compound	symmetry	system	observed	functional	remark	result
TiRu3C	Pm-3m, cubic	at the lattice parameters of ZrRu3C	-	LAK	-	mean density of states in a window of roughly ±0.2 eV centred on EF 0.300 states/eV per atom
gold	Fm-3m, cubic	-	-	hybrid DFT (HSE06)	-	mean density of states in a window of roughly ±0.2 eV centred on EF 0.231 states/eV per atom; Fermi-surface average of vF 16.60 10⁵ m/s
Cu2Ag	Fd-3m, cubic	-	-	WC	doubtful: the average over energy may be far from the value at the Fermi level itself, and can even change the other way	mean density of states in a window of roughly ±0.2 eV centred on EF 0.328 states/eV per atom
Y2ZrAl6	P6/mmm	-	-	revTPSS	-	mean density of states in a window of roughly ±0.2 eV centred on EF 0.324 states/eV per atom
Al4PN2Sb	P-4m2	-	-	r2SCAN-L	-	mean density of states in a window of roughly ±0.2 eV centred on EF 0.209 states/eV per atom
Ti4C3	C2/m, monoclinic	at the lattice parameters of V4C3	-	hybrid DFT (HSE06)	-	mean density of states in a window of roughly ±0.2 eV centred on EF 0.206 states/eV per atom
TaAu3	P4/mmm, tetragonal	-	-	DFT (LDA)	-	mean density of states in a window of roughly ±0.2 eV centred on EF 0.543 states/eV per atom; Fermi-surface average of vF 6.521 10⁵ m/s
Sr2AuAl7	P-4m2	-	-	SCAN	-	mean density of states in a window of roughly ±0.2 eV centred on EF 0.228 states/eV per atom
TiNiGa	P-62m, hexagonal	-	-	HSE03	-	mean density of states in a window of roughly ±0.2 eV centred on EF 0.407 states/eV per atom
Sc2Te	I4/mmm	+1.5% biaxial strain in the (001) plane	-	DFT (r2SCAN)	-	mean density of states in a window of roughly ±0.2 eV centred on EF 0.973 states/eV per atom; energy difference ΔE with respect to the unstrained lattice 4.096 meV/atom; mean in-plane stress (negative in compression) 1.797 GPa
TiRuAs	P-62m	-	-	DFT (r2SCAN)	-	mean density of states in a window of roughly ±0.2 eV centred on EF 0.728 states/eV per atom
Cu3SbS4	P-43m, cubic	uniaxial strain ∥ [111]: -2.4%	-	DFT (LDA)	-	mean density of states in a window of roughly ±0.2 eV centred on EF 0.276 states/eV per atom
Sc3IrRh2Ga3	P-62m, hexagonal	-	-	hybrid DFT (HSE06)	doubtful	mean density of states in a window of roughly ±0.2 eV centred on EF 0.434 states/eV per atom
TaMoRu4Rh2	P4/mmm, tetragonal	-	-	DFT (LDA)	-	mean density of states in a window of roughly ±0.2 eV centred on EF 0.856 states/eV per atom
Hf2SiO	P63/mmc	-	-	DFT (r2SCAN)	-	mean density of states in a window of roughly ±0.2 eV centred on EF 0.264 states/eV per atom
ScCuSi	P-62m, hexagonal	at the lattice parameters of ScRuSi	-	MS1	-	mean density of states in a window of roughly ±0.2 eV centred on EF 0.580 states/eV per atom
RuPdCuGa	Pmmm	-	-	hybrid DFT (HSE06)	-	mean density of states in a window of roughly ±0.2 eV centred on EF 0.530 states/eV per atom; Fermi-surface average of vF 4.015 10⁵ m/s
Ba2TiNbO6	Fm-3m	at 2 GPa	-	DFT (r2SCAN)	-	mean density of states in a window of roughly ±0.2 eV centred on EF 0.218 states/eV per atom
Pd	Fm-3m	+1.5% biaxial strain in the (111) plane	unstrained Pd (Fm-3m): plasma energy = 5.5 eV, plasma energy = 6.5 eV (crystalline, Drude range up to 0.16 eV, damping 0.16 eV, optical)	rMS-RPBEl	-	mean density of states in a window of roughly ±0.2 eV centred on EF 2.100 states/eV per atom; Fermi-surface average of vF 3.031 10⁵ m/s; ħω_p (directional average) 7.361 eV; Drude plasma frequency for light polarized in the basal plane 7.167 eV; ħω_p,c 7.735 eV; mean ρ0 × λ over crystal directions 4.294 10⁻¹⁶ Ω m²
NbNi2	Immm, orthorhombic	at the lattice parameters of NbPt2	-	DFT-PBEsol	-	mean density of states in a window of roughly ±0.2 eV centred on EF 0.944 states/eV per atom; Fermi-surface average of vF 3.541 10⁵ m/s
rock-salt hafnium(III) nitride	-	uniaxial strain ∥ [111]: +0.8%	HfN (Fm-3m): plasma energy = 7.3 eV (film, 295 K, Drude-Lorentz fit to published optical spectra), plasma energy = 8.01 eV (film, 295 K, Drude-Lorentz fit to published optical spectra)	DFT-PBEsol	-	mean density of states in a window of roughly ±0.2 eV centred on EF 0.301 states/eV per atom; Fermi-surface average of vF 10.94 10⁵ m/s; ħω_p (directional average) 9.274 eV; Drude plasma frequency for light polarized in the basal plane 9.239 eV; ħω_p,c 9.341 eV; mean ρ0 × λ over crystal directions 6.517 10⁻¹⁶ Ω m²
ZrTiNi2Ge4	P4mm, tetragonal	external pressure of 15 GPa	-	MS0	doubtful: the cell isn't fully relaxed	mean density of states in a window of roughly ±0.2 eV centred on EF 0.611 states/eV per atom
Ru2Al3	I4/mmm, tetragonal	uniaxial strain ∥ [100]: +1%	-	DFT (LDA)	-	mean density of states in a window of roughly ±0.2 eV centred on EF 0.270 states/eV per atom; energy difference ΔE with respect to the unstrained lattice 1.111 meV/atom; uniaxial stress σ (positive in tension) 2.749 GPa
B2 CoGa	-	-	-	DFT-PBEsol	-	mean density of states in a window of roughly ±0.2 eV centred on EF 0.699 states/eV per atom; Fermi-surface average of vF 2.529 10⁵ m/s
TiCo3Zn2	P4/mmm, tetragonal	-	-	HSEsol	-	mean density of states in a window of roughly ±0.2 eV centred on EF 0.329 states/eV per atom
TaVB4	P6/mmm, hexagonal	-	-	DFT (r2SCAN)	-	mean density of states in a window of roughly ±0.2 eV centred on EF 0.374 states/eV per atom; ħω_p (directional average) 6.636 eV; Drude plasma frequency for light polarized in the basal plane 6.802 eV; ħω_p,c 6.292 eV; mean ρ0 × λ over crystal directions 7.183 10⁻¹⁶ Ω m²; ρλ perpendicular to the c-axis 6.824 10⁻¹⁶ Ω m²
In2N	P63mc, hexagonal	at the lattice parameters of Sc2N	-	DFT (LDA)	-	mean density of states in a window of roughly ±0.2 eV centred on EF 0.219 states/eV per atom
ZrSnSe4	P2/m, monoclinic	-	-	LDA (VWN)	-	mean density of states in a window of roughly ±0.2 eV centred on EF 0.282 states/eV per atom
RuAgO4	I-4, tetragonal	-	-	DFT-PBEsol	-	mean density of states in a window of roughly ±0.2 eV centred on EF 0.817 states/eV per atom; spin polarisation of the electronic states near the Fermi level 34.00 %; highest spin magnetic moment among all atomic sites 0.234 Bohr magnetons
Zr2IrCo3	R-3m	-	-	HISS	-	mean density of states in a window of roughly ±0.2 eV centred on EF 0.642 states/eV per atom
ScPdSi	P63/mmc	on the lattice of LaPdSi	-	HISS	-	mean density of states in a window of roughly ±0.2 eV centred on EF 0.473 states/eV per atom
Nb4Co3Ir	I4/mmm	-4.5% uniaxial strain along [110], other dimensions held	-	DFT-PBEsol	-	mean density of states in a window of roughly ±0.2 eV centred on EF 0.895 states/eV per atom; energy difference ΔE with respect to the unstrained lattice 26.47 meV/atom; uniaxial stress σ (positive in tension) -13.84 GPa